Computed values

Q: What does DFT-r2SCAN give for Ge3Si7 (Imm2)?
A: The heat of formation is 0.01 eV/atom.

Task: estimate the DFT-HSE06 result for GaHfSe (P4/nmm).
Answer: heat of formation -0.96 eV/atom

Q: What does DFT (LDA) give for SnPt (Pnma) (remark: doubtful: it includes the strain energy of another functional's geometry)?
A: The heat of formation is -0.55 eV/atom.
Experimentally, SnPt (P63/mmc) has a formation enthalpy of -117 kJ/mol (give or take 0.022, at 298 K, by direct calorimetry).

Q: What does optB86b-vdW give for ZrTaC (P31m)?
A: The heat of formation is -0.57 eV/atom.

Q: What does DFT-PBEsol give for NiPdSi (P4/nmm)?
A: The heat of formation is -0.73 eV/atom.

Task: estimate the TM result for AgCsAsCl6 (C2).
Answer: heat of formation -0.92 eV/atom

Q: What does SOGGA give for AgK3Te (P6_3/m)?
A: The heat of formation is -0.45 eV/atom.

Task: estimate the rev-vdW-DF2 result for Sc4Ge2Br3Cl (Cm).
Answer: heat of formation -1.58 eV/atom

Q: What does DFT (LDA) give for PbSn3Ca2Te6 (C2)?
A: The heat of formation is -0.74 eV/atom.

Q: What does MS-PBEl give for Mn3Nb2Sc (P4/mmm) (remark: doubtful: it relaxed to a cell whose proportions differ from the given one's by over 8%)?
A: The heat of formation is 0.02 eV/atom.

Q: What does DFT-r2SCAN give for In2ScLuN4 (R-3m)?
A: The heat of formation is -1.03 eV/atom.

Q: What does BEEF-vdW give for WAlScO6 (P-31c)?
A: The heat of formation is -2.80 eV/atom.

Task: estimate the DFT-PBEsol result for SnBa2Te3 (P-3m1).
Answer: heat of formation -1.25 eV/atom

Task: estimate the PET-OMat-S (machine-learned potential) result for Ga2AgPt2 (P-3m1).
Answer: heat of formation -0.40 eV/atom

Task: estimate the PET-OMAD-S+D3(BJ) (machine-learned potential) result for CdBaLi2Sb2 (C2/m).
Answer: heat of formation -0.71 eV/atom

Task: estimate the DFT-HSE06 result for AlTi4C2As (P-6m2) (remark: doubtful: it includes the strain energy of another functional's geometry).
Answer: heat of formation -0.93 eV/atom

Q: What does DFT-PBEsol give for SnGeS2Se2 (C2)?
A: The heat of formation is -0.13 eV/atom.

Q: What does DFT-PBEsol give for SnCu4Mg4Sb3 (P-43m)?
A: The heat of formation is -0.27 eV/atom.

Q: What does r2SCAN+D3(BJ)-ATM give for SrBa2Cl6 (P-62m)?
A: The heat of formation is -2.99 eV/atom.

Q: What does MACE-MPA-0 (machine-learned potential) give for CdLiRbO2 (P3m1)?
A: The heat of formation is -1.36 eV/atom.

Task: estimate the DFT (LDA) result for Cs2Ge2BrCl5 (Cm) (remark: doubtful: it includes the strain energy of another functional's geometry).
Answer: heat of formation -1.43 eV/atom

Q: What does DFT (LDA) give for Ga2InY6P3 (C2/m) (remark: doubtful: it includes the strain energy of another functional's geometry)?
A: The heat of formation is -1.07 eV/atom.

Q: What does MACE-MPA-0 (machine-learned potential) give for ZnZrY2 (P4mm)?
A: The heat of formation is -0.11 eV/atom.

Q: What does SCAN give for Li2Rb2SiO4 (C2/m) (remark: doubtful: it includes the strain energy of another functional's geometry)?
A: The heat of formation is -2.05 eV/atom.